We ran PBEsol on a neutral Mn vacancy in manganese monophosphide (MnP) [Pnma] (32-atom cell) and found that its average DOS within approximately ±0.4 eV of the Fermi level is 0.728 states/eV per atom, its spin polarization around the Fermi energy is -12.79 %, its total magnetic moment per cell is 16.03 Bohr magnetons and its maximum local spin moment is 1.364 Bohr magnetons. We ran PBEsol on HfSiC2 [P3m1] and found that its computed largest Eg near the Fermi energy is 0.719 eV and its computed HOMO-LUMO energy gap ΔEHL is 0.719 eV. We ran MACE-MPA-0 (machine-learned potential) on a Na substitutional on K in rock-salt muriate of potash [Fm-3m] (1 in 16) and found that its substitution energy E_sub is 0.48 eV. When an atomically thin sheet of GST-124 (GeSb₂Te₄) [R3m] (2 layers) is calculated with r²SCAN (remark: doubtful), the EA is 5.13 eV. We ran r²SCAN on CuAu-ordered AlGaAs₂ and found that its D_calc is 4.487 g/cm^3, its avg. NN distance rNN is 2.455 Å, its average distance d_avg from Ga to the 4 nearest atoms is 2.459 Å and its average distance d_avg from Al to the 4 nearest atoms is 2.453 Å. We ran Stillinger-Weber (force field) on Cd₄HgTeSe₄ [Cm] and found that its K0 is 50 GPa. When HfZr4N5 [C2/m] is calculated with PBE, the a-axis length is 10.77 Å, the unit-cell edge length b is 3.236 Å and the c lattice constant is 7.950 Å. When Mg₂CdZnO₄ [R3m] is calculated with LAK (remark: doubtful: it includes the strain energy of another functional's geometry), the heat of formation is -2.22 eV per atom. We ran PBE on AgFeAs [P4/nmm] (remark: without LO-TO splitting) and found that its highest-frequency Γ mode without LO–TO splitting is 292 cm-1. We ran PBEsol on ZnCd₃O₄ [Pm-3m] and found that its computed band gap is 0.00 eV. Measurements on ZnCd3O4 (alloy, Fm-3m) find an optical gap of 2.8 eV. We ran PBE on vanadium metal (V) [Im-3m] and found that its average DOS within approximately ±0.4 eV of the Fermi level is 1.573 states/eV per atom. When MgHgSeTe [P3m1] is calculated with HSEsol, the computed Eg^dir is 0.623 eV. When the (100) surface of GaAlN2 [Pmn21] (6.3 Å film) is calculated with LDA, the EA is 3.96 eV. We ran PBE on a P substitutional on C in Rb₂PdC₂ [P-3m1] (under -0.75% of biaxial strain in the (0001) plane, 1 in 12) and found that its maximum local spin moment is 0.079 Bohr magnetons. We ran MACE-MPA-0 (machine-learned potential) on a Zn substitutional on Pt (next to 4 Bi, 3 Lu and 1 Sc) in LuScPt₂Bi₂ [R3m] (1 in 8) and found that its substitution energy E_sub is 2.61 eV. We ran PBE on the (10-10) surface of mercuric sulfide (HgS) [P6₃mc] (10.8 Å film) and found that its VBM depth below vacuum is 5.00 eV. In the lab, HgS (phase not stated) shows an ionisation energy of 5.9 eV (photoelectric threshold). When the (001) surface of MoPt2 [Immm] (8.4 Å film) is calculated with PBE, the workfunction is 5.39 eV. We ran PBE on the (11-20) surface of LiNbO3-type zinc metatitanate (7.7 Å film) and found that its EA is 4.41 eV. We ran LDA on ε-Cu₃Sn [Pmmn] and found that its average DOS within approximately ±0.2 eV of the Fermi level is 0.260 states/eV per atom. We ran LDA on the (1 1 0) surface of L10 NiFe [P4/mmm] (3.5 Å film) (remark: doubtful: it includes the strain energy of another functional's geometry) and found that its surface energy per unit area is 3.22 J/m^2. We ran PBE on the (11-20) surface of Al2NP [P3m1] (5.2 Å film) and found that its EA is 3.96 eV. When the (1 1 0) surface of Sc₃Ga₂N₅ [I4/mmm] (4.4 Å film) is calculated with PBEsol, the VBM depth below vacuum is 3.87 eV. We ran PBE on Hf₂SiGeO₈ [Immm] and found that its K0 is 223 GPa. We ran PBEsol on TaWN₂ [P-6m2] and found that its heat of formation is -0.79 eV per atom.